First-principles data

Mo3Sb2 (space group No. 166), 9 GPa; DFT-r2SCAN; volume: 18.5 Å³ per atom
TiSiO4 (space group C2), +0.5% biaxial strain in the (001) plane; WC; volume: 20.7 Å³ per atom
Ta2VN3 (space group No. 174); optB88-vdW; volume: 10.8 Å³ per atom
Ir2AgCuAl12 (space group No. 156), 20 GPa; PET-MAD-S 1.6 (machine-learned potential); volume: 13.9 Å³ per atom
MoRe2O9 (space group No. 123), (100)-plane biaxial strain: -1%; DFT-PBEsol; volume: 13.2 Å³ per atom
RhCu5Al2 (space group No. 166); PET-OMat-S (machine-learned potential); volume: 12.7 Å³ per atom
Sc2GaAlO6 (space group No. 146); LAK; volume: 10.6 Å³ per atom
In5AlP6 (space group No. 8); DFT-PBEsol; volume: 24.5 Å³ per atom
ordered MoS0.5Se1.5 (space group No. 156); GFN1-xTB (tight binding) (remark: doubtful: it relaxed to a cell whose proportions differ from the given one's by over 8%); volume: 19.6 Å³ per atom
Au2Bi (space group No. 227); DFT-r2SCAN; volume: 21.6 Å³ per atom [observed: volume = 20.87 Å³/atom (diffraction)]
NbMoO5 (space group Amm2), -1.2% biaxial strain in the (001) plane; DFT-PBEsol; volume: 13.2 Å³ per atom
Cd2InGaO5 (space group No. 194); SevenNet-l3i5 (machine-learned potential); volume: 14.1 Å³ per atom
Au5Sb (space group No. 155); PET-OMAD-S (machine-learned potential); volume: 18.1 Å³ per atom
PbAs2S4 (space group Pnma); PET-OMat-S (machine-learned potential); volume: 23.9 Å³ per atom [observed: volume = 23.16 Å³/atom (diffraction)]
Mo2CSi (space group No. 166); DFT-PBEsol; volume: 12.7 Å³ per atom
Cs2SiCl2F4 (space group I4/mmm), +1% biaxial strain in the (110) plane; PET-MAD-S 1.6 (machine-learned potential); volume: 23.0 Å³ per atom
frankdicksonite (BaF2); SevenNet-0 (machine-learned potential); volume: 20.6 Å³ per atom [observed: volume = 19.86 Å³/atom (diffraction)]
Mg2TiGeO6 (space group No. 146); DFT-PBE; volume: 10.3 Å³ per atom
ordered AlAs0.5P0.5 (space group No. 156); DFT-PBEsol; volume: 21.7 Å³ per atom
NaBiF4 (space group R-3m); PET-MAD-S 1.6 (machine-learned potential); volume: 15.0 Å³ per atom
Ti4W2CN (space group No. 164); SevenNet-0 (machine-learned potential); volume: 13.3 Å³ per atom
orthorhombic MgGeN2, (001)-plane biaxial strain: +1%; DFT-PBEsol; volume: 11.9 Å³ per atom
B2 SrCd; DFT-PBE; volume: 33.9 Å³ per atom [observed: volume = 32.07 Å³/atom (diffraction)]
Ga2MnO5 (space group Cmcm); PBE+U; volume: 11.2 Å³ per atom
BaSr2Ru3O9 (space group No. 123), (100)-plane biaxial strain: -1%; MACE-MPA-0 (machine-learned potential); volume: 12.8 Å³ per atom
YScGaN3 (space group P3m1); DFT-PBEsol; volume: 11.6 Å³ per atom
CoNiAs2 (space group No. 164), -0.8% [11-20] uniaxial strain; DFT-PBE; volume: 14.1 Å³ per atom
HfTi3O8 (space group C2/m); rSCAN; volume: 10.9 Å³ per atom
Al2NP (space group P3m1), -3% biaxial strain in the (0001) plane; DFT-PBE; volume: 14.6 Å³ per atom
Cu2CdSnSe4 (space group No. 164), 5 GPa; SevenNet-l3i5 (machine-learned potential); volume: 24.6 Å³ per atom [observed: Cu2CdSnSe4 (I-42m) at ambient pressure: volume = 24.26 Å³/atom (diffraction)]
HgSe (space group No. 154); PET-OMat-S+D3(BJ) (machine-learned potential); volume: 25.9 Å³ per atom [observed: HgSe (F-43m): volume = 28.15 Å³/atom (diffraction)]
CdSnO3 (space group No. 155), (11-20)-plane biaxial strain: +2%; DFT-PBE; volume: 13.8 Å³ per atom